With r2SCAN+U, we obtain for calcite-type NiCO<sub>3</sub> a largest atomic moment of 1.72 μB, a magnetisation of 0.00 T and a lead of parallel spins over the best other order of -4 meV per magnetic atom. Experiment gives NiCO3 (R-3c) an ordered moment of 1.9 μB (for Ni, at 4.5 K, by neutron diffraction, on a powder). With r2SCAN, we obtain for MnRhGa2 [P4/mmm] a largest atomic moment of 3.21 μB, a magnetisation of 0.59 T, a size of the spin polarisation at Fermi level of 29 % and a lead of parallel spins over the best other order of 13 meV per magnetic atom. With r2SCANh, we obtain for V<sub>2</sub>Fe<sub>4</sub>SrO<sub>12</sub> [R3m] a largest atomic moment of 3.83 μB, a magnetisation of 0.00 T and a lead of parallel spins over the best other order of -203 meV per magnetic atom. With r2SCAN, we obtain for Ni<sub>5</sub>Hf<sub>2</sub>N [Cmcm] (remark: the magnetic order is undecided) a largest atomic moment of 0.75 μB, a magnetisation of 0.11 T and a size of the spin polarisation at Fermi level of 13 %. Calculations on NbNiF<sub>8</sub> [P-1] with r2SCAN+U+rVV10 (remark: the magnetic order is undecided) yield a largest atomic moment of 0.97 μB, a magnetisation of 0.09 T and a lead of parallel spins over the best other order of 0.0 meV per magnetic atom. With r2SCAN, we obtain for BaFeN [Cmcm] a largest atomic moment of 2.40 μB, a magnetisation of 0.00 T and a lead of parallel spins over the best other order of -91 meV per magnetic atom. Calculations on CrDyTeO<sub>6</sub> [P-31c] with r2SCAN+U (remark: 4f moments left out) yield a largest atomic moment of 2.43 μB, a magnetisation of 0.00 T and a lead of parallel spins over the best other order of -5 meV per magnetic atom. Calculations on MnFe3N4 [I-42m] with r2SCAN (remark: the magnetic order is undecided) yield a largest atomic moment of 3.15 μB, a magnetisation of 0.11 T, a size of the spin polarisation at Fermi level of 63 % and a lead of parallel spins over the best other order of -231 meV per magnetic atom. Calculations on W<sub>4</sub>Co<sub>4</sub>Tl<sub>5</sub>Na<sub>2</sub>KO<sub>20</sub> [P1] with r2SCAN+U yield a largest atomic moment of 2.48 μB, a magnetisation of 0.00 T and a lead of parallel spins over the best other order of -51 meV per magnetic atom. With r2SCAN, we obtain for TcBaSiO<sub>5</sub> [Pnnm] a largest atomic moment of 1.52 μB, a magnetisation of 0.00 T and a lead of parallel spins over the best other order of -251 meV per magnetic atom. Calculations on NbVSb4 [Cm] with r2SCAN (remark: the magnetic order is undecided) yield a largest atomic moment of 0.42 μB, a magnetisation of 0.00 T, a size of the spin polarisation at Fermi level of 0.00 % and a lead of parallel spins over the best other order of -1 meV per magnetic atom. With r2SCAN, we obtain for Nb<sub>2</sub>Ba<sub>2</sub>O<sub>5</sub> [P4/mmm] a largest atomic moment of 0.28 μB, a magnetisation of 0.00 T, a size of the spin polarisation at Fermi level of 0.00 % and a lead of parallel spins over the best other order of -12 meV per magnetic atom. Calculations on TiCaSe<sub>2</sub> [P-1] with r2SCAN yield a largest atomic moment of 1.05 μB and a magnetisation of 0.00 T. With r2SCAN, we obtain for Ta<sub>2</sub>Sc<sub>2</sub>N [P4/nmm] (remark: the magnetic order is undecided) a largest atomic moment of 0.48 μB, a magnetisation of 0.03 T, a size of the spin polarisation at Fermi level of 3 % and a lead of parallel spins over the best other order of 0.0 meV per magnetic atom. With r2SCAN+rVV10, we obtain for Rh<sub>2</sub>Mn<sub>2</sub>MgP<sub>4</sub> [P2<sub>1</sub>/m] a largest atomic moment of 3.26 μB and a lead of parallel spins over the best other order of -123.6 meV per magnetic atom. With r2SCAN+rVV10, we obtain for WRu<sub>2</sub>O<sub>7</sub> [Cmmm] a largest atomic moment of 0.60 μB, a magnetisation of 0.00 T, a size of the spin polarisation at Fermi level of 0.00 % and a lead of parallel spins over the best other order of -50 meV per magnetic atom. Calculations on Mn<sub>2</sub>CsSbBr<sub>2</sub> [P222] with r2SCAN yield a largest atomic moment of 4.34 μB, a magnetisation of 0.14 T and a lead of parallel spins over the best other order of -241 meV per magnetic atom. With r2SCAN, we obtain for SmGdCrNiSi4 [Pmmn] (remark: 4f moments left out) a largest atomic moment of 7.09 μB, a magnetisation of 0.00 T, a size of the spin polarisation at Fermi level of 0.00 % and a lead of parallel spins over the best other order of -140 meV per magnetic atom. Calculations on RuZr<sub>2</sub>O<sub>6</sub> [Pca2<sub>1</sub>] with r2SCAN yield a largest atomic moment of 0.96 μB, a magnetisation of 0.00 T and a lead of parallel spins over the best other order of -41 meV per magnetic atom. Calculations on BaAlO<sub>4</sub> [P-1] with r2SCAN (remark: the magnetic order is undecided) yield a largest atomic moment of 0.30 μB, a magnetisation of 0.06 T and a lead of parallel spins over the best other order of -31 meV per magnetic atom. With r2SCAN, we obtain for Pa5Se4S [R-3m] a largest atomic moment of 1.14 μB, a magnetisation of 0.01 T and a size of the spin polarisation at Fermi level of 16 %. Calculations on BiMoO3 [P21/c] with r2SCAN+rVV10 yield a largest atomic moment of 0.35 μB, a magnetisation of 0.00 T, a size of the spin polarisation at Fermi level of 0.00 % and a lead of parallel spins over the best other order of -5 meV per magnetic atom. Calculations on Ag<sub>2</sub>Fe<sub>3</sub>HfAs<sub>4</sub> [P2<sub>1</sub>/m] with r2SCAN+rVV10 yield a largest atomic moment of 2.89 μB, a magnetisation of 0.21 T, a size of the spin polarisation at Fermi level of 8 % and a lead of parallel spins over the best other order of -18 meV per magnetic atom. Calculations on VCrF<sub>8</sub> [P-1] with r2SCAN+U+rVV10 yield a largest atomic moment of 2.37 μB, a magnetisation of 0.00 T and a lead of parallel spins over the best other order of -3 meV per magnetic atom. Calculations on MnSrN<sub>2</sub> [P4/nmm] with r2SCAN yield a largest atomic moment of 2.26 μB, a magnetisation of 0.00 T, a size of the spin polarisation at Fermi level of 0.00 % and a lead of parallel spins over the best other order of -46.2 meV per magnetic atom. With HSE06, we obtain for VThO<sub>4</sub> [Cmc2<sub>1</sub>] a largest atomic moment of 0.71 μB, a magnetisation of 0.00 T and a lead of parallel spins over the best other order of -18 meV per magnetic atom. Calculations on Cu<sub>2</sub>YO<sub>4</sub> [C2/c] with r2SCAN+U yield a largest atomic moment of 0.64 μB, a magnetisation of 0.00 T and a lead of parallel spins over the best other order of -2.1 meV per magnetic atom. Calculations on PtCo<sub>2</sub>W [I-4m2] with r2SCAN yield a largest atomic moment of 1.67 μB, a magnetisation of 0.58 T, a size of the spin polarisation at Fermi level of 32 % and a lead of parallel spins over the best other order of 8 meV per magnetic atom. With r2SCAN, we obtain for Fe2Pd3CuAl6 [P4/mmm] a largest atomic moment of 1.42 μB, a magnetisation of 0.00 T, a size of the spin polarisation at Fermi level of 0.00 % and a lead of parallel spins over the best other order of -105 meV per magnetic atom. Calculations on MnBiF<sub>6</sub> [C2/m] with r2SCAN+U+rVV10 (remark: the magnetic order is undecided) yield a largest atomic moment of 3.23 μB, a magnetisation of 0.47 T and a lead of parallel spins over the best other order of 0.0 meV per magnetic atom. Calculations on Mo2Si2O7 [C2/m] with r2SCANh yield a largest atomic moment of 1.71 μB and a magnetisation of 0.00 T. Calculations on Ti3CrAl2N2 [P63/mmc] with r2SCAN yield a largest atomic moment of 2.29 μB, a magnetisation of 0.00 T, a size of the spin polarisation at Fermi level of 0.00 % and a lead of parallel spins over the best other order of -27 meV per magnetic atom.